Q: What does DFT (r2SCAN) give for As substituting for Te in Mg3Se2Te (space group Cc) (1 in 8)?
A: The computed largest E_g near the Fermi energy is 2.045 eV and the computed energy of the lowest unoccupied state relative to the highest occupied state is 0.732 eV.

Task: estimate the hybrid DFT (HSE06) result for CsTiTe2 (space group C2/c).
Answer: computed largest E_g near the Fermi energy 1.932 eV, computed energy of the lowest unoccupied state relative to the highest occupied state 1.932 eV and largest atomic spin magnetic moment 0.964 μ_B

Task: estimate the LAK result for TaVO5 (space group P4/nmm).
Answer: computed largest E_g near the Fermi energy 2.380 eV and computed energy of the lowest unoccupied state relative to the highest occupied state 2.380 eV

Q: What does DSH give for Ti2Si5C7 (space group R3m)?
A: The computed largest E_g near the Fermi energy is 1.789 eV and the computed energy of the lowest unoccupied state relative to the highest occupied state is 1.789 eV.

Task: estimate the hybrid DFT (HSE06) result for the point defect V_Na[0] in bismuth sodium titanate (space group P4mm) (40-atom host supercell).
Answer: computed largest E_g near the Fermi energy 3.838 eV and computed energy of the lowest unoccupied state relative to the highest occupied state 0.000 eV
In experiments on undoped Bi0.5Na0.5TiO3 (rhombohedral perovskite, R3c), the band gap is 3.3 eV.

Q: What does HISS give for the point defect V_Lu[0] in Li3LuBr6 (space group C2) (50-atom host supercell)?
A: The computed largest E_g near the Fermi energy is 3.552 eV, the computed energy of the lowest unoccupied state relative to the highest occupied state is 0.117 eV, the M_tot per cell is 1 μ_B and the largest atomic spin magnetic moment is 0.201 μ_B.

Q: What does GW (G₀W₀@r2SCAN) give for the point defect V_N[0] (next to 1 B) in Ga2BN3 (space group Imm2) (30-atom host supercell)?
A: The computed largest E_g near the Fermi energy is 2.028 eV and the computed energy of the lowest unoccupied state relative to the highest occupied state is 1.057 eV.

Task: estimate the DFT-LDA result for the point defect V_Sc[0] (site 4 of 4) in YSc4AlN6 (space group Cm) (24-atom host supercell).
Answer: computed largest E_g near the Fermi energy 0.759 eV and computed energy of the lowest unoccupied state relative to the highest occupied state 0.000 eV

Q: What does PBE0 give for orthorhombic MgGeN2 (space group Pna21)?
A: The computed largest E_g near the Fermi energy is 4.858 eV and the computed energy of the lowest unoccupied state relative to the highest occupied state is 4.858 eV.
Measurements on MgGeN2 (Pna21) find a band gap of 4.28 eV (film, optical transmittance).

Q: What does DFT (r2SCAN) give for the point defect V_Pt[0] in Fr2PtTe2 (space group Immm) (35-atom host supercell)?
A: The computed largest E_g near the Fermi energy is 0.569 eV and the computed energy of the lowest unoccupied state relative to the highest occupied state is 0.207 eV.

Task: estimate the r2SCANh result for BaCa2ZnSe4 (space group Cmcm).
Answer: computed largest E_g near the Fermi energy 2.722 eV and computed energy of the lowest unoccupied state relative to the highest occupied state 2.722 eV

Q: What does HISS give for the point defect Cl_Br (site 2 of 2) in ScTl2InBr6 (space group R3) (sublattice concentration 1/18)?
A: The computed largest E_g near the Fermi energy is 3.851 eV and the computed energy of the lowest unoccupied state relative to the highest occupied state is 3.851 eV.